Calculated properties

At the rMS-RPBEl level, Nb₂TiCN₂ (space group Amm2) (remark: doubtful: it includes the strain energy of another functional's geometry) shows a ΔH_f of -0.79 eV/atom.

According to DFT (r2SCAN), Zn₄STe₃ (space group R3m) has a ΔH_f of -0.62 eV/atom.

According to DFT (LDA), Cr4NiGaS8 (space group F-43m) (remark: doubtful: it includes the strain energy of another functional's geometry) has a ΔH_f of -0.66 eV/atom.

According to DFT-PBEsol, Cu₃Ir₂Pt (space group P-6m2) has a ΔH_f of 0.06 eV/atom.

According to SevenNet-0 (machine-learned potential), Ag₂CaS₂ (space group I4/mmm) has a ΔH_f of -0.71 eV/atom.

According to DFT-PBEsol, Ca4Zn2SbAsBi2 (space group Cm) has a ΔH_f of -0.78 eV/atom.

According to hybrid DFT (HSE06), ZnAgLiSiSe₄ (space group I-4) has a ΔH_f of -0.72 eV/atom.

According to SevenNet-0+D3(BJ) (machine-learned potential), BaAgSb (space group P63/mmc) has a ΔH_f of -0.78 eV/atom.

According to MS-PBEl, Cu₂Nb (space group P6/mmm) has a ΔH_f of -0.03 eV/atom.

According to DFT-PBEsol, CuCo₂Hf (space group P4/mmm) has a ΔH_f of -0.22 eV/atom.

Measurements on Zr2La2O7 (Fd-3m) find a formation enthalpy of -4102 kJ/mol (powder, 298 K, high-temperature oxide melt drop solution calorimetry). According to MACE-MPA-0 (machine-learned potential), Zr₂La₂O₇ (space group C2/m) has a ΔH_f of -3.54 eV/atom.

At the SOGGA level, Sc3TiAu4 (space group P4/mmm) (remark: doubtful: it includes the strain energy of another functional's geometry) shows a ΔH_f of -0.66 eV/atom.

According to PBEsol+D3(BJ), BeCdSSe (space group Cm) (remark: doubtful: it includes the strain energy of another functional's geometry) has a ΔH_f of -0.65 eV/atom.

At the DFT (r2SCAN) level, GaInAlBSb₃As (space group Pm) shows a ΔH_f of 0.01 eV/atom.

At the DFT (LDA) level, Hg3Zn4Se7 (space group R3) (remark: doubtful: it includes the strain energy of another functional's geometry) shows a ΔH_f of -0.45 eV/atom.

At the hybrid DFT (HSE06) level, AuPtW (space group I4mm) shows a ΔH_f of 0.03 eV/atom.

At the vdW-DF-C09 level, Cu3TaSe3Te (space group R3m) shows a ΔH_f of -0.27 eV/atom.

At the vdW-DF-cx level, Al₃PdTi₂ (space group R-3m) shows a ΔH_f of -0.54 eV/atom.

According to TPSS, RhNiAl2 (space group Cm) (remark: doubtful: it includes the strain energy of another functional's geometry) has a ΔH_f of -0.74 eV/atom.

At the optB88-vdW level, AlGaO₃ (space group P2₁/m) shows a ΔH_f of -2.68 eV/atom.

At the GAM level, Al₂Pd₂MgCa (space group P-3m1) (remark: doubtful: it relaxed to a cell whose proportions differ from the given one's by over 8%) shows a ΔH_f of -0.34 eV/atom.

According to DFT-PBEsol, Ag₂K₂SeTe (space group P-6m2) has a ΔH_f of -0.62 eV/atom.

According to TM, Pt₃Ca₂Sb (space group R-3m) has a ΔH_f of -0.85 eV/atom.

At the hybrid DFT (HSE06) level, Na2SrSbF (space group P4/mmm) shows a ΔH_f of -1.67 eV/atom.